Calculated properties

Compound; Symmetry; System; Theory; Remark; Result; measured
SnSi3O8; Cmmm; +1.12% shear strain between [010] and [001]; GLLB-SC; -; me* 0.41 m_0; -
PdB; Pnma; -; DFT-r2SCAN; -; density of states N(E) averaged over approximately EF ± 0.2 eV 0.330 states/eV per atom; -
Mn2FeCo; Immm; -; revPBE; -; computed band gap Eg 0.00 eV; -
C2SiTa; #156; -; DFT (LDA); doubtful: it includes the strain energy of another functional's geometry; enthalpy of formation 0.02 eV per atom; -
AgCo2Sn; Pmm2; -; DFT-PBEsol; -; enthalpy of formation 0.23 eV per atom; -
Co2InNi; #65; same cell size and shape as Co2PdNi; DFT-PBEsol; -; net magnetization 0.69 μB/atom; -
LaMgO4Sc; #107; -; SevenNet-0 (machine-learned potential); -; enthalpy of formation -2.99 eV per atom; -
CrCuSeTe; #156; -; DFT-PBEsol; -; "density of states N(E) averaged over approximately EF ± 0.2 eV 0.269 states/eV per atom; mean Fermi speed 3.368 10⁵ m/s; spin polarization near EF 66.37 %; maximum local spin moment 2.927 μ_B"; -
wurtzite AlSb; -; uniaxial [0001] strain of -2.25%; r2SCAN+D3(BJ); -; cell volume per atom 28.5 Å^3/atom; unstrained AlSb (F-43m): volume 28.86 Å³/atom (diffraction)
MnO3Sb; #107; -; DFT-PBE; -; net magnetization 0.00 μB/atom; -
CoFe3; #123; -; DFT-PBE; doubtful; "mean Fermi speed 3.751 10⁵ m/s; spin polarization near EF -20.39 %"; -
SnGeS2; Pmn21; -; vdW-DF; -; "harmonic mean of the directional hole effective masses 0.449 m_0; Voigt–Reuss–Hill shear modulus 13.21 GPa; VRH-averaged elastic modulus E 32.57 GPa; Poisson's ratio (Voigt–Reuss–Hill average) 0.233"; -
InN2Y; #166; -; HSE06@PBE; -; computed minimum direct band gap 3.057 eV; -
AlInN4Sc2; #10; -; DFT-PBEsol; -; cell volume per atom 10.9 Å^3/atom; -
stannite Ag2S4SnZn; -; under +1.8% shear between [110] and [001]; DFT-PBE; -; computed band gap Eg 0.18 eV; -
C2TaV; #174; -; MACE-MPA-0 (machine-learned potential); -; "single-crystal elastic constant C44 88.85 GPa; Poisson's ratio (Voigt–Reuss–Hill average) 0.430"; -